Within LDA, the tantalum niobium carbide TaNb₂C₃ (No. 164) (remark: doubtful: it includes the strain energy of another functional's geometry) is found to have a formation energy of -0.7 eV/atom.
AlB2-type HfB2 (P6/mmm) was studied in PET-OMAD-S (machine-learned potential), where its volume equals 10 Å3/atom. Measurements on it find a volume of 9.90 Å³/atom (diffraction).